Cu$_{2}$MgSiSe$_{4}$ (space group I$\bar{4}$2m) was studied in r²SCAN, quasi-harmonic to first order, where its thermal expansion coefficient along the c axis at 300 K calculated with r2SCAN equals 10.3 10⁻⁶/K.
clinopyroxene MgGeO$_{3}$ (space group C2/c) was studied in r²SCAN, quasi-harmonic to first order, where its thermal expansion coefficient along the c axis at 300 K calculated with r2SCAN equals 5.9 10⁻⁶/K. In experiments on MgGeO3 (R-3), the linear thermal expansion coefficient is 7.77 10⁻⁶/K (333 K, X-ray powder diffraction).
Ba$_{2}$HfO$_{4}$ (space group I4/mmm) was studied in r²SCAN, quasi-harmonic to first order, where its thermal expansion coefficient along the c axis at 300 K calculated with r2SCAN equals 12.1 10⁻⁶/K.
ZrGeO$_{4}$ (space group I4$_{1}$/a) was studied in r²SCAN, quasi-harmonic to first order, where its thermal expansion coefficient along the c axis at 300 K calculated with r2SCAN equals 7.4 10⁻⁶/K.